Simulation summary

Hf4TaSe10 (No. 2), La replacing Hf (LaHf) (site 1 of 2), 1/8 substitution by HSE06+D3(BJ) -> electronic density of states near the Fermi level (within about 0.4 eV) 0.175 states/eV per atom
RuCu (No. 187), (11-20) surface plane, film thickness 7.8 Å by SOGGA (remark: doubtful: it includes the strain energy of another functional's geometry) -> surface energy σ 2.6 J/m²
Mg4Hf3ZrCu3AgIn4 (R3m) by r2SCAN -> V/N 19 Å³ per atom
TaMo3ReS10 (No. 8) by HSE12s -> m_e* 1.21 m₀
PbBiO2F (No. 11), (001) surface plane, film thickness 14.4 Å by HSE06 -> nearest-neighbor distance averaged over all atoms 2.321 Å, height difference between the highest and lowest nuclei in the film 13.62 Å, minimum distance between any two atoms 2.229 Å
Ti6V6MnCu2 (No. 69) by r2SCAN+rVV10 (remark: doubtful: it includes the strain energy of another functional's geometry) -> mixing energy relative to Ti2V2Mn and Ti2V2Cu in the I4/mmm structure 2.802 meV atom⁻¹
ordered W0.5Mo0.5S0.5Se1.5 (No. 11), freestanding sheet, 2L by TM -> ionisation energy 5.0 eV
Ruddlesden-Popper Ba2ZrO4 (No. 139), Sr replacing Zr (SrZr), 1/5 substitution by MS-PBEl -> net μ_spin per cell 2 Bohr magnetons, maximum site-projected spin moment 0.376 Bohr magnetons
silicon monophosphide (No. 164) by r2SCAN -> calculated largest energy gap near the Fermi level 0.610 eV, calculated gap between the highest occupied and lowest unoccupied levels 0.610 eV [experiment: SiP (Cmc21): band gap = 1.71 eV]
MgCd2STe2 (No. 156), In replacing Cd (InCd) (next to 3 S and 1 Te), 1/8 substitution by PBEsol -> substitutional energy 0.6 eV
Cs2PbCl2At2 (No. 139) by PBEsol -> V/N 44 Å³ per atom
CuSnAsS4 (No. 74), neutral Cu on the Sn site (CuSn), 28-atom host supercell by PBE0 (remark: doubtful: the moment doesn't fit the electron count, so bands are partly filled on this k-mesh) -> calculated largest energy gap near the Fermi level 0.493 eV, calculated gap between the highest occupied and lowest unoccupied levels 0.000 eV, net μ_spin per cell 2.498 Bohr magnetons, maximum site-projected spin moment 0.488 Bohr magnetons
ScTiTaO6 (No. 102), (100) surface plane, film thickness 4.7 Å by LDA+U -> electron affinity χ 4.4 eV
ordered Hg0.25Zn0.75S (No. 6), neutral S vacancy (VS) (site 4 of 4), pure-element reservoirs, 32-atom supercell by HSE06 -> formation energy 1.5 eV
LaMn6Sn4Ge2 (No. 191), (10-11) surface plane, film thickness 12.2 Å by r2SCAN -> magnetic moment 1.8 μB/atom
Cd2ZnS2Se (No. 8), Au replacing Zn (AuZn), 1/5 substitution by LDA (remark: doubtful) -> net μ_spin per cell 0.486 Bohr magnetons, maximum site-projected spin moment 0.114 Bohr magnetons
orthorhombic YPdAl, (001) surface plane, film thickness 15.3 Å by MS1 (remark: doubtful: it includes the strain energy of another functional's geometry) -> surface energy σ 1.5 J/m²
TaNb5C3 (R3), neutral Nb-on-Ta antisite, 36-atom cell by r2SCAN+SOC (remark: doubtful: the average over energy may be far from the value at the Fermi level itself, and can even change the other way) -> electronic density of states near the Fermi level (within about 0.4 eV) 0.374 states/eV per atom
Hf2ZrNbS8 (No. 156), Br replacing S (BrS) (site 1 of 8), 1/32 substitution by r2SCAN+D3(BJ)-ATM -> substitutional energy 0.4 eV
CaSc2In3 (No. 123), (101) surface plane, film thickness 13.6 Å by r2SCAN+D3(BJ)-ATM -> electronic density of states near the Fermi level (within about 0.2 eV) 0.642 states/eV per atom
Na2Ca2C3O9 (No. 38), B replacing C (BC) (site 1 of 2), 1/6 substitution by MS0 -> net μ_spin per cell 1 Bohr magnetons, maximum site-projected spin moment 0.404 Bohr magnetons
ordered SrIn1.5Ga0.5O4 (No. 166) by PBEsol -> ΔE_f -2.0 eV atom⁻¹
ordered Mg0.25Cd0.75S0.75Se0.25 (No. 1), Bi replacing Cd (BiCd) (next to 3 S and 1 Se), 1/12 substitution by PBEsol+SOC (remark: doubtful: the moment doesn't fit the electron count, so bands are partly filled on this k-mesh) -> net μ_spin per cell 0.718 Bohr magnetons, maximum site-projected spin moment 0.223 Bohr magnetons, largest magnitude of the atomic orbital moment μ_L 0.007 Bohr magnetons
Hf3Pt (Pm-3n) by BEEF-vdW -> V/N 20 Å³ per atom
NiC4N2H8O4 (No. 12), freestanding sheet, 2L by vdW-DF2 -> magnetic moment 0.1 μB/atom
Mg3HfTi2N6 (No. 12) by r2SCAN-L -> direction-averaged hole mass m_h (harmonic mean) 0.455 m₀
VMo4 (No. 166), (0001) surface plane, film thickness 8.9 Å by r2SCAN+SOC -> WF 3.9 eV
rocksaline MgMoN2, Au replacing Mg (AuMg), 1/8 substitution by r2SCAN -> lattice parameter a 2.924 Å, c-axis lattice parameter 10.72 Å, average distance from the dopant site to its 6 nearest neighbors 2.305 Å, relative variation of the volume per atom 2.877 %
CeCo3B2 (No. 191), Ni replacing Co (NiCo), 1/18 substitution by HSE06 -> electronic density of states near the Fermi level (within about 0.4 eV) 0.369 states/eV per atom
Y3Cu9ZnGa5 (R32), middle pair by PBEsol -> electronic density of states near the Fermi level (within about 0.4 eV) 0.478 states/eV per atom, pair interaction energy (negative = attractive) -0.009 eV
Sr2NiCu3Si2 (No. 156), neutral Si on the Cu site (SiCu) (site 2 of 3), pure-element reservoirs, 32-atom supercell by PBEsol -> formation energy -0.4 eV
ScHf2Al9 (P4/mmm), neutral Al vacancy (site 4 of 4), 24-atom cell by r2SCAN -> mean radial shift ⟨Δr⟩ of the defect's first neighbours (negative if inward) -0.014 Å, maximum host-atom displacement 0.104 Å